* alpha′-CoFe: GW (G0W0 from PBEsol) theoretical energy gap 0.00 eV [measured: CoFe (phase not stated): band gap 0 eV (metallic, no gap)]
* Ba2RuZnO6 in Fm-3m, -1% uniaxial strain along [111]: LDA (remark: not the ground state) theoretical energy gap 0.00 eV
* LiScSn2O6 in R3, +2.4% uniaxial strain along [0001]: ωB97X theoretical energy gap 9.06 eV
* Al3B2As5 in R3m, +2.4% biaxial strain in the (10-10) plane, other dimensions held: HSE06 theoretical energy gap 1.12 eV
* Hf2GeN4 in P-3m1: r2SCAN theoretical energy gap 0.83 eV
* CsInI2 in C2/c: DSH theoretical energy gap 3.92 eV
* magnesium pyrovanadate in C2/m, on the lattice of Cd2V2O7: HSE06 theoretical energy gap 4.23 eV
* SrMgSn2Al in I-4m2: PBEsol theoretical energy gap 0.00 eV
* chalcopyrite LiInS2 in I-42d: GW (G0W0 from r2SCAN) theoretical energy gap 3.77 eV [measured: LiInS2 (Pna21): band gap 3.59 eV (298 K)]
* Pb5SnTe6 in C2/m: SCAN theoretical energy gap 0.63 eV
* Sc2PSe in C2/m: HSE06 theoretical energy gap 0.00 eV
* ordered Cd0.25Zn0.75Se in Pm: WC theoretical energy gap 0.81 eV [measured: Cd0.25Zn0.75Se (alloy, F-43m): band gap 2.46 eV (film, 15 K, photoluminescence)]
* cobalt phosphoselenide in Pmn21: HISS (remark: doubtful) theoretical energy gap 1.12 eV
* Ga2SeTe2 in Imm2, at 4 GPa: HSE06 theoretical energy gap 1.66 eV [measured: Ga2SeTe2 (defect zincblende with ordered vacancy planes, F-43m) at ambient pressure: band gap 1.22 eV (optical transmission and reflectance)]
* TiGeTe4 in P21212: HSE06 theoretical energy gap 0.00 eV
* hafnium indium carbide MAX phase, at 4 GPa: HSE06 theoretical energy gap 0.00 eV [measured: Hf2InC (211 MAX phase, P63/mmc) at ambient pressure: band gap 0 eV (a metal, no gap)]
* GeSiC2 in R3m, at 20 GPa: HSE06 theoretical energy gap 0.91 eV
* ordered In0.25Al0.75Se in P63mc, at 4.5 GPa: DD-r2SCANH theoretical energy gap 1.69 eV
* CdZn3S3Te in P3m1: BEEF-vdW theoretical energy gap 0.20 eV
* Rb4SnPbAs4 in I222: DD-r2SCANH theoretical energy gap 1.63 eV
* VFeCoGa in F-43m: PBEsol+SOC theoretical energy gap 0.00 eV
* silver aluminum disulfide in P3m1: HISS theoretical energy gap 3.42 eV [measured: AgAlS2 (I-42d): band gap 3.19 eV (single crystal, 300 K, thermoreflectance)]
* Nb4TiN5 in Amm2: PBEsol theoretical energy gap 0.00 eV
* SrCaB4C4 in I422: HSE06 theoretical energy gap 0.94 eV
* CsBC in P63/mmc: HSEsol theoretical energy gap 0.31 eV
* In4PSb3 in R3m, on the lattice of Ga4PSb3: rMS-RPBEl theoretical energy gap 0.00 eV
* Ga3Al5As4Bi4 in R3m, on the lattice of Ga3Al5As4Sb4: r2SCAN theoretical energy gap 0.00 eV
* CaCu2Si2N in Fmmm: HSE12 theoretical energy gap 0.00 eV
* AgNaCdSiS4 in I-4: AM05 theoretical energy gap 1.45 eV
* Hf4GaPC2 in P-6m2: AM05 theoretical energy gap 0.00 eV
* beta-cristobalite silicon dioxide in I-42d: HSE06 theoretical energy gap 7.59 eV [measured: SiO2 (quartz, P3121): band gap 9.0 eV (approximate)]
* NaAgGa2S4 in I-4: DD-RSH-CAM theoretical energy gap 3.61 eV